{"compound": "pre-perovskite PbTiO3", "system": "+1% isotropic strain within the (110) plane", "method": "SevenNet-0 (machine-learned potential)", "average volume per atom [Å³/atom]": 15.6, "lab value": "unstrained PbTiO3 (I4/m): volume 14.65 Å³/atom (293 K, diffraction)"}
{"compound": "BaSrHfTiO6", "space_group": "F-43m, cubic", "system": "-2.25% isotropic strain within the (001) plane", "method": "GW (G0W0@PBE)", "theoretical band gap E_g [eV]": 4.06}
{"compound": "SiO2", "space_group": "Ima2, orthorhombic", "system": "-1% isotropic strain within the (001) plane", "method": "GGA-PBEsol", "theoretical minimum direct band gap [eV]": 5.956, "lab value": "unstrained SiO2 (P42/mnm): optical gap 8.75 eV (single crystal, 290 K, optical absorption threshold)"}
{"compound": "NbWS2Se2", "space_group": "P-6m2, hexagonal", "method": "GFN1-xTB (tight binding)", "remark": "without LO-TO splitting", "maximum zone-center phonon frequency (no LO-TO splitting) [cm⁻¹]": 433}
{"compound": "KInSe2", "space_group": "I-42d", "method": "PBE+U", "theoretical minimum direct band gap [eV]": 1.431, "lab value": "KInSe2 (C2/c): optical gap 2.71 eV (at an unstated temperature, from a Tauc plot of absorption, on a film)"}
{"compound": "TiNb2Se6", "space_group": "R-3, rhombohedral", "method": "DFT-LDA", "heat of formation [eV per atom]": -0.98}
{"compound": "CoNi3Si2", "space_group": "P2_1/m, monoclinic", "system": "+2.4% isotropic strain within the (001) plane", "method": "GGA-PBEsol", "average volume per atom [Å³/atom]": 10.8}
{"compound": "Ta4Nb4As3P5", "space_group": "Pm", "system": "-0.8% uniaxial strain along [100]", "method": "GGA-PBE", "a-axis lattice constant [Å]": 6.732, "unit cell dimension b [Å]": 3.396, "length of lattice vector c [Å]": 11.57, "density ρ [g/cm3]": 9.261, "⟨d_NN⟩ [Å]": 2.548, "smallest first-neighbour distance of tantalum [Å]": 2.512}
{"compound": "In4GaSb5", "space_group": "Imm2, orthorhombic", "method": "PET-OMAD-S (machine-learned potential)", "heat of formation [eV per atom]": -0.08}
{"compound": "Ga6N5As", "space_group": "R32, rhombohedral", "method": "rVV10", "remark": "without LO-TO splitting", "maximum zone-center phonon frequency (no LO-TO splitting) [cm⁻¹]": 838}
{"compound": "HfZr2S6", "system": "sheet, +3% uniaxial strain in its plane, at right angles to a shortest lattice vector", "method": "HSE06@PBE", "electron affinity [eV]": 4.77}
{"compound": "B3N2P", "space_group": "P6_3/mmc, hexagonal", "method": "r²SCAN", "remark": "doubtful: it includes the strain energy of another functional's geometry", "heat of formation [eV per atom]": -0.10}